Relaxed structures from a DFT study of interstitial As in InN (P63mc)

They can include metastable forms and reference structures, such as a clean host or a free molecule. Learned potentials proposed many of the starting structures, and made any amorphous part.

A periodic cell (AsIn36N36, charge +2, atomic moments summing to 0.7 μB), relaxed in r2SCAN with forces of up to 0.16 eV/Å left:
73
Lattice="10.6423 0 0 5.3212 9.2165 0 0 0 11.4437" pbc="T T T"
In 7.151 2.072 0.016
In 12.433 5.167 0.003
In 10.624 8.223 0
As 10.49 0.623 1.512
N 11.122 2.26 1.867
N 3.669 2.113 2.144
N 7.095 2.051 2.188
N 5.345 5.13 2.16
N 8.847 5.124 2.16
N 12.395 5.097 2.163
N 14.041 8.029 2.179
N 10.577 8.197 2.169
N 7.007 8.31 2.194
In 3.562 4.145 2.848
In 5.329 1.019 2.87
In 7.083 4.095 2.882
In 10.62 4.134 2.856
In 5.258 7.121 2.914
In 12.271 7.083 2.899
In 8.818 7.173 2.853
In 2.08 1.104 3.042
In 8.48 0.792 3.131
N 5.336 1.035 5.033
N 3.551 4.12 5.009
N 7.08 4.101 5.04
N 10.618 4.083 5.016
N 8.848 7.191 5.005
N 1.793 1.06 5.128
N 5.293 7.178 5.056
N 12.376 7.178 5.053
N 8.837 1.004 5.178
In 5.316 5.129 5.747
In 8.843 5.148 5.696
In 12.416 5.119 5.696
In 7.076 8.182 5.718
In 10.611 8.213 5.742
In 3.609 2.106 5.758
In 7.059 2.091 5.805
In 10.631 2.066 5.769
In 14.16 8.138 5.803
N 12.441 5.148 7.849
N 3.606 2.086 7.892
N 5.32 5.127 7.905
N 8.824 5.162 7.852
N 7.077 8.181 7.868
N 10.618 8.216 7.902
N 7.106 2.062 7.95
N 10.656 2.081 7.973
N 14.179 8.189 7.951
In 1.856 1.008 8.463
In 10.628 4.216 8.456
In 5.338 1.033 8.624
In 8.864 1.016 8.578
In 3.543 4.123 8.595
In 7.09 4.116 8.601
In 5.321 7.165 8.594
In 8.85 7.189 8.581
In 12.379 7.176 8.57
N 1.898 1.042 10.622
N 10.64 4.297 10.627
N 12.375 7.194 10.73
N 5.381 1.05 10.782
N 8.961 1.062 10.827
N 3.549 4.133 10.761
N 7.109 4.108 10.766
N 5.322 7.181 10.76
N 8.852 7.208 10.754
In 10.82 2.254 10.879
In 3.603 2.086 11.424
In 5.339 5.136 11.437
In 8.85 5.168 11.434
In 14.142 8.134 11.393
In 7.093 8.237 11.392
